Computed values

Cs2Hg3S4 (Ibam, #72) by LDA -> lattice constant a 6.193 Å, lattice constant b 11.402 Å, lattice constant c 13.888 Å; vs experiment: a = 6.278, b = 11.601, c = 14.431 Å (293 K, diffraction, on the paper's own axes)
rock-salt YSb (Fm-3m) by LDA -> isotropic shear modulus 40.2 GPa, isotropic Young's modulus 101 GPa, isotropic Poisson's ratio 0.260, elastic constant C11 176 GPa, elastic constant C12 17.4 GPa, elastic constant C13 17.4 GPa
yellow InCl by RPBE (remark: it relaxed far from the starting structure) -> calculated band gap 3.1 eV
Na2ZnGe2S6 (Cc, #9) by r²SCAN-L -> calculated band gap 2.5 eV; vs experiment: band gap = 3.25 eV
rutile NiF2 (P42/mnm, #136) by PBE0 -> bulk modulus 119 GPa; vs experiment: bulk modulus = 119 GPa
GdRh2Si2 (I4/mmm) by HSE06 -> Debye temperature 464 K
Bi2I4O13 (P212121, #19) by r²SCAN+rVV10, corrected for spin-orbit coupling -> energy of formation -0.6 eV/atom
Ag7AsS6 (P213, #198) by r²SCAN+rVV10 -> energy of formation -0.1 eV/atom; vs experiment: formation enthalpy = -201.9 kJ/mol (powder, 298 K, EMF with solid electrolyte)